Computed values

Calculations on Co4ZrTaSi4 (No. 65) (+1.6% (001) biaxial strain, out-of-plane dimension fixed) with DFT-r2SCAN yield a mean nearest-neighbor separation of 2.353 Å, a shortest Ta nearest-neighbour distance of 2.844 Å and a longest Ta bond length in the first coordination shell of 3.054 Å.

Calculations on Ca3Hf2O7 (I4/mmm) with DFT-PBEsol (remark: without LO-TO splitting) yield an ω_max(Γ) of 782 cm⁻¹.

With DFT (LDA), we obtain for Ga2AlP2As (No. 119) ((001) in-plane biaxial strain of -0.75%) an energy difference ΔE with respect to the unstrained lattice of 1.009 meV/atom and a direction-averaged in-plane stress σip (positive for tension) of -1.014 GPa.

With DFT-r2SCAN, we obtain for PdGaAl (No. 216) a crystal density of 6.564 g/cm³, a mean nearest-neighbor separation of 2.555 Å, an a of 5.902 Å and a Pd-site bond length averaged over the 8 nearest neighbours of 2.555 Å.

Calculations on PtAu2In (No. 123) with MACE-MPA-0 (machine-learned potential) (remark: without LO-TO splitting) yield an ω_max(Γ) of 142 cm⁻¹.

Calculations on SrCu2Al3 (No. 191) with optB88-vdW yield a ΔHf of -0.4 eV per atom.

Calculations on ZrPt4Sn (No. 216) with DFT (LDA) yield a bulk modulus K of 227 GPa.

Calculations on Cu4TiTe4 (I-42m) (+1.5% uniaxial strain along [110]) with PET-MAD-S 1.6 (machine-learned potential) yield a cell volume per atom of 24 A^3/atom.

With r2SCAN+SOC, we obtain for InAlB2Sb3P (No. 25) a ΔHf of 0.2 eV per atom.

With DFT-r2SCAN, we obtain for InGaAl4N5As (No. 8) a mean density of states in a window of roughly ±0.4 eV centred on EF of 0.041 states/eV per atom, a Γ-point frequency of the computational cell's topmost phonon branch of 754.2 cm⁻¹ and a mixing enthalpy with respect to Cm Ga2Al4N5As and Cm In2Al4N5As of -13.58 meV/atom.

With PET-OMAD-S (machine-learned potential), we obtain for Ta2ZrV2N5 (P3m1) a min. optical phonon freq. at Γ (imag. as negative) of 78.73 cm⁻¹.

With DFT-HSE06, we obtain for InGa3Al2As6 (No. 8) a min. optical phonon freq. at Γ (imag. as negative) of 49.85 cm⁻¹.

With PET-MAD-S 1.6 (machine-learned potential), we obtain for MoIr (No. 123) a cell volume per atom of 15 A^3/atom. Experimentally, MoIr (Pmma) has a volume of 14.64 Å³/atom (diffraction).

With DFT-HSE06, we obtain for ZrNb2W3 (No. 123) a ΔHf of 0.1 eV per atom.

Calculations on OsSi4P4 (No. 1) (-3% [010] uniaxial strain) with DFT-HSE06 yield a calculated smallest valence-to-conduction band gap at the same k-point of 2.555 eV.

With PBEsol+D3(BJ), we obtain for LiCdTeI (R3m) a cell volume per atom of 32 A^3/atom.